Crystal	Symmetry	Case	Theory	Remark	Mean atomic volume [Å³ per atom]	measured
Lu2PCl2Br	P2/m	-	PET-OMat-S+D3(BJ) (machine-learned potential)	-	30.0	-
B2NP	P3m1	+3% uniaxial strain along [0001]	PBEsol	-	8.9	-
zincblende Si₀.₅Ge₀.₅	F-43m	-	PBE	-	22.1	-
SnTiPb₂O₆	Fm-3m	uniaxial [110] strain of +2%	PBE	-	13.4	-
Ga₆P₅As	P-4m2	-	GFN1-xTB (tight binding)	-	22.7	-
MoSSe	P-6m2	uniaxial [1-100] strain of -1.6%	GFN1-xTB (tight binding)	doubtful: it relaxed to a cell whose proportions differ from the given one's by over 8%	18.8	-
LaPd2Ge3	P6/mmm	-	PET-OMat-S (machine-learned potential)	-	19.4	-
HfSi₂O₆	C2	-0.8% (001) biaxial strain	PBE	-	16.0	-
FeO (ferrous oxide)	Fm-3m	uniaxial [111] strain of +1.5%	CHGNet 0.3.0 (machine-learned potential)	-	10.6	unstrained FeO (Fm-3m): volume = 10.12 Å³/atom (298 K, diffraction)
In₃PSb₂	I-4m2	-	PET-MAD-S 1.6 (machine-learned potential)	-	31.6	-
PdCo	Cmmm	uniaxial [001] strain of +2%	EAM (force field)	-	13.2	-
ordered Ga₀.₅Al₀.₅N	P3m1	+1.6% (0001) biaxial strain	PBEsol	-	11.2	-